Calculated properties

crystal; space group; system; method; remark; result; expt.
Sc3SnC2; P63/mmc; -; r2SCAN+D3(BJ); -; N(E) within ~0.4 eV of E_F 0.549 states/eV per atom; -
Na3NO3Se; #161; at the lattice parameters of Ag3NO3Se; PBEsol; doubtful; hole eff. mass (directional harmonic avg.) 5.813 m_e; -
Sr2TeI2; #166; -; BEEF-vdW; -; E_form -1.91 eV per atom; -
InCu2; #62; -; r2SCAN; -; N(E) within ~0.4 eV of E_F 0.246 states/eV per atom; -
SnCd2Cu4SiS2Se6; #8; +2% [001] uniaxial strain; r2SCAN; -; cell volume per atom 22.8 A^3/atom; -
kesterite SnCdCu2Se4; #82; -; r2SCAN; -; cell volume per atom 24.6 A^3/atom; SnCdCu2Se4 (I-42m): volume 24.26 Å³/atom (diffraction)
Au8Ag2InGa; C2/m; C2/m order; HSE06; -; computed band gap E_g 0.00 eV; -
MoZr2Mg; #123; -; RPA@r2SCAN; -; E_form 0.02 eV per atom; -
TaSrNO2; #26; -; LC-ωPBE; -; computed band gap E_g 7.32 eV; TaSrNO2 (alloy, I4/mcm): band gap 2.16 eV (diffuse reflectance)
Ta3Hf2Cr3C8; #10; -; r2SCAN; doubtful; cell volume per atom 10.7 A^3/atom; -
C13H16Ru; P212121; -; HSE06+D3; -; maximum first-shell C–neighbour separation r_max 1.493 Å; -
Ga2CoFeV2Mo2; #115; -; BEEF-vdW; doubtful: it includes the strain energy of another functional's geometry; E_form 0.03 eV per atom; -
RhYH6; #166; -2% [0001] uniaxial strain; HSE06; -; computed band gap E_g 1.98 eV; -
Ta2Mg4O9; #150; -; HSE06; -; computed band gap E_g 2.49 eV; -
Ga2Zn2Ca2Ba; #166; -; r2SCAN; -; "a-axis length 4.599 Å; lattice parameter c 30.85 Å; D_calc 4.299 g/cm3; mean nearest-neighbour distance 2.897 Å"; -
SnTiZrS6; #146; (0001) biaxial strain, ε = +2%; rev-vdW-DF2; -; "total energy per atom referenced to zero strain 7.151 meV/atom; mean in-plane normal stress in the tension-positive convention 2.684 GPa"; -
AgCdSeF; P4/nmm; -; r2SCAN; -; "D_calc 7.449 g/cm3; mean nearest-neighbour distance 2.574 Å; a-axis length 3.909 Å; lattice parameter c 9.287 Å; average distance from the Cd site to its 4 nearest neighbors 2.368 Å"; -
cubic Laves phase Cr2Ta; -; -; PET-OMat-S (machine-learned potential); -; "isotropic shear modulus μ (Hill approximation) 74.82 GPa; aggregate Young's modulus Y (VRH) 203.2 GPa; C11 330.5 GPa; C12 192.6 GPa; C44 79.01 GPa; ν_H 0.358"; -
CrNb3C2N2; #156; -; r2SCAN; -; computed band gap E_g 0.00 eV; -
Cu5AuAg2; #38; -; PBEsol; -; N(E) within ~0.2 eV of E_F 0.283 states/eV per atom; -
Mn4GaGe3; R3; +1.2% biaxial strain in the (10-10) plane; PBEsol+DMFT; -; "max. long-lived d moment (PM state) 1.583 μB; highest instantaneous on-site magnetic moment of the d electrons 2.448 μB; quasiparticle mass enhancement 3.349"; -
BiSH; #156; -; HSEsol; doubtful: the gap is so narrow that the bands may be crossed or inverted; computed smallest direct gap 1.509 eV; -
Ga2InB3As6; #156; -; optB86b-vdW; -; computed band gap E_g 0.00 eV; -
Sc8TeO3; #107; -; PBEsol; -; E_form -1.61 eV per atom; -